[r2SCAN] copper uranate (No. 14): ρ = 7.72 g cm⁻³, E_hull (compound itself excluded from the hull) = 6 meV per atom, E_coh per atom = 5.86 eV per atom
[r2SCAN+D4] S3F6O4 (No. 1): magnetic moment = 0.00 μB/atom
[PBE+U] manganese uranate (No. 65): atomic volume = 13.6 A^3/atom; vs measured: MnUO4 (Imma): volume = 13.06 Å³/atom (diffraction)
[r2SCAN] Pd2ThLu (No. 38): theoretical E_gap = 0.00 eV